Simulation summary

Compound  Symmetry  System  Functional  Calculated largest Eg near the Fermi energy [eV]  Calculated E_LUMO − E_HOMO [eV]  experiment
Al4TeSeS2  P3m1  Sn substituting for Al (site 3 of 4), 1 in 16  LDA  0.328  0.000  -
Al3B2GaN6  Cm, No. 8  -  PBEsol  3.945  3.945  -
Cd2Zn2S3Se  P3m1  neutral S-on-Se antisite, 32-atom cell  HSE06@PBE  1.890  1.890  -
BiClO4Sc2  P4/mmm, No. 123  -  PBE  2.303  2.303  -
Cd2SSe  P-4m2, No. 115  chlorine incorporated on the selenium sublattice, 1 in 8  AM05  0.785  0.000  -
Sc3AlN4 (scandium aluminum nitride)  C2/m, No. 12  -  LAK  0.936  0.936  -
half-Heusler PtSnTi  -  lanthanum incorporated on the titanium sublattice, 1 in 8  PBEsol  0.668  0.000  -
GeS4Sb2  R3m, No. 160  neutral hydrogen interstitial, 28-atom cell  rev-vdW-DF2  0.231  0.000  -
Ba3HfTi2O9 (barium hafnium titanium oxide)  Cmm2, No. 35  neutral missing oxygen atom (next to 2 Hf), 30-atom cell  PBEsol  2.047  0.000  -
S3SeSn2  Ima2, No. 46  neutral missing sulfur atom (site 2 of 2), 24-atom cell  HSE06@PBE  1.016  1.016  -
InGa2P3 (indium gallium phosphide)  P3m1, No. 156  -  HSE06@PBE  1.780  1.780  -
Pb2SSe  Pmmm, No. 47  neutral selenium-on-sulfur antisite defect, under +0.75% of biaxial strain in the (100) plane ({110} on the underlying cubic axes), 32-atom cell  B3LYP  1.052  1.052  undoped PbS0.5Se0.5 (alloy, Fm-3m): band gap = 0.33 eV (300 K)
Cd2P2O7  C2/m  neutral O vacancy (site 1 of 3), 33-atom cell  HSE06@PBE  3.556  3.556  -
Ga5AlN6 (gallium aluminum nitride)  P31m, No. 157  -  HSE06  3.591  3.591  -
ScCu2GaO4 (scandium copper gallium oxide)  P-3m1, No. 164  -  RPBE  1.148  1.148  -
NaH  I4/mmm  under +1% of biaxial strain in the (001) plane  PBE+D3(BJ)  3.797  3.797  -